Calculated properties

An ultrathin sheet of ordered FeSe$_{0.5}$Te$_{0.5}$ was studied in revPBE, where its magnetic moment per atom equals 0.9 μ_B/atom.

Within revPBE, Ba$_{2}$LaFe$_{3}$O$_{9}$ (No. 164) is found to have a magnetic moment per atom of 0.7 μ_B/atom.

Within PBEsol, Ni$_{8}$CN (No. 123) is found to have a magnetic moment per atom of 0.2 μ_B/atom.

Fe2WMoO8 (P2) (-1.6% biaxial strain in the (010) plane) was studied in PBE, where its magnetic moment per atom equals 0.7 μ_B/atom.

Within HSEsol, SbMnO$_{3}$ (No. 107) is found to have a magnetic moment per atom of 0.0 μ_B/atom.

Fe2SnSi (P-6m2) was studied in LDA, where its magnetic moment per atom equals 0.6 μ_B/atom.

Within PBE, RhCo$_{4}$Ni (No. 156) (at 6 GPa) is found to have a magnetic moment per atom of 1.3 μ_B/atom.

Fe$_{6}$Co$_{6}$PtNi (No. 99) (at 8 GPa) was studied in LDA, where its magnetic moment per atom equals 1.9 μ_B/atom.

CuMnO$_{2}$ (No. 123) (at 6 GPa) was studied in PBE, where its magnetic moment per atom equals 0.0 μ_B/atom.

FeNi (No. 221) was studied in PBE, where its magnetic moment per atom equals 1.7 μ_B/atom. Experiment gives FeNi (alloy, Fm-3m) a saturation moment per atom of 1.64 μB (magnetic induction).

Within AM05, CuFe7C2 (P4/mmm) is found to have a magnetic moment per atom of 1.3 μ_B/atom.

Within r2SCAN, BaCdCr$_{4}$O$_{8}$ (No. 44) is found to have a magnetic moment per atom of 0.9 μ_B/atom.

Within LDA, RuCo (No. 6) ((001) in-plane biaxial strain of -0.75%) is found to have a magnetic moment per atom of 0.3 μ_B/atom.

Mn$_{2}$PtGa (No. 47) was studied in PBEsol, where its magnetic moment per atom equals 0.0 μ_B/atom.

BaSrNiWO$_{6}$ (No. 216) was studied in HSE06, where its magnetic moment per atom equals 0.2 μ_B/atom.

Within PBE, AuFeP (P-62m) is found to have a magnetic moment per atom of 0.9 μ_B/atom.

Within r2SCAN, CrRh$_{3}$ (No. 221) is found to have a magnetic moment per atom of 0.5 μ_B/atom.

TiCoGe (No. 189) ((0001) in-plane biaxial strain of +1.5%) was studied in PBEsol, where its magnetic moment per atom equals 0.1 μ_B/atom.

Within rSCAN, CoFe (No. 65) (uniaxial ε_[001] = +2.25%, ε$_{⊥}$ = 0) is found to have a magnetic moment per atom of 2.3 μ_B/atom. As measured, unstrained CoFe (CuZn type, Pm-3m) has a saturation moment per atom of 2.35 μB (0 K, ordered state).

Ru$_{7}$Co (No. 47) ((001) in-plane biaxial strain of +2.4%) was studied in r2SCAN, where its magnetic moment per atom equals 0.3 μ_B/atom.

EuIn$_{2}$IrSn$_{2}$ (No. 63) was studied in PBE+U, where its magnetic moment per atom equals 0.0 μ_B/atom.

Within PBE+U, Gd$_{5}$B$_{8}$Si$_{2}$ (No. 127) is found to have a magnetic moment per atom of 2.4 μ_B/atom.

Within PBE, iron platinum (FePt) (No. 221) (remark: not the ground state) is found to have a magnetic moment per atom of 1.7 μ_B/atom. In experiments on FePt (L1_0, P4/mmm), the saturation moment per atom is 1.7 μB (approximate value, magnetometry).

MgCo$_{7}$O$_{8}$ (No. 156) (ε_[0001] = +1.5%, uniaxial) was studied in PBEsol+U (remark: not the ground state), where its magnetic moment per atom equals 1.3 μ_B/atom.